Crystal; Symmetry; Case; Theory; Remark; Result; measured
VWSe2Te2; P3m1; -; rev-vdW-DF2; -; ΔH_f -0.4 eV atom⁻¹; -
Co; Fm-3m; spins ferromagnetic; DFT (LDA); -; volume 10 Å^3/atom; Co (Fm-3m): volume = 11.17 Å³/atom (diffraction)
CaGa2P2; P63/mmc; -; HSE06@PBE; -; computed direct gap E_g,dir 1.350 eV; -
Pt4Ni4Pd3Si5; Pm; -; DFT-PBEsol; -; DOS near E_F (about ±0.4 eV) 0.493 states/eV per atom; -
Nb2CN; Pmm2; +2% biaxial strain in the (100) plane, other dimensions held; DFT-PBE; without LO-TO splitting; highest phonon wavenumber at q = 0 (without LO–TO splitting) 562 cm^-1; -
BaBeTe2; R-3m; -; DFT-PBEsol; -; ΔH_f -0.6 eV atom⁻¹; -
ZnSiN2; P3m1; -; DFT-r2SCAN; -; computed direct gap E_g,dir 1.052 eV; -
Zn2As2O7; C2/m; +0.5% biaxial strain in the (100) plane; DFT-PBE; -; computed band gap 1.7 eV; -
BaPbPBr; Pmm2; -; DFT-PBEsol; without LO-TO splitting; highest phonon wavenumber at q = 0 (without LO–TO splitting) 263 cm^-1; -
Cs2LiNi3F12; C2/m; -; PBE+U; -; "a-axis lattice constant 12.23 angstrom; unit-cell parameter b 7.285 angstrom; lattice parameter c 7.135 angstrom; conventional-cell β 123.4 degrees"; -
B2 NiAl; Pm-3m; +0.8% biaxial strain in the (111) plane; DFT-PBE; -; lowest ω_opt(Γ) (< 0 if imaginary) 283.6 cm^-1; -
GeScBiTe4; I-4m2; +1% uniaxial strain along [001]; DFT-PBEsol; -; volume 31 Å^3/atom; -
Cs2YAgF6; Fm-3m; -; DFT-PBE; -; "a-axis lattice constant 9.389 angstrom; mass density 4.627 g/cm3; average nearest-neighbor distance 2.444 angstrom; minimum distance from Ag to its nearest neighbors 2.511 angstrom; maximum first-shell bond length around silver 2.511 angstrom"; -
La2I3Br3; P-6; -; DFT-PBEsol; -; hole effective mass m_h* harmonically averaged over directions 0.677 m0; -
CrMn2Se3; C2/m; -; DFT-PBEsol; -; "mass density 6.481 g/cm3; average nearest-neighbor distance 2.552 angstrom; a-axis lattice constant 18.84 angstrom; unit-cell parameter b 3.637 angstrom; lattice parameter c 5.964 angstrom; conventional-cell β 90.02 degrees"; -
CaMg2Bi2; P-3m1; +0.5% uniaxial strain along [1-100]; DFT-r2SCAN; -; volume 30 Å^3/atom; unstrained CaMg2Bi2 (P-3m1): volume = 29.57 Å³/atom (173 K, diffraction)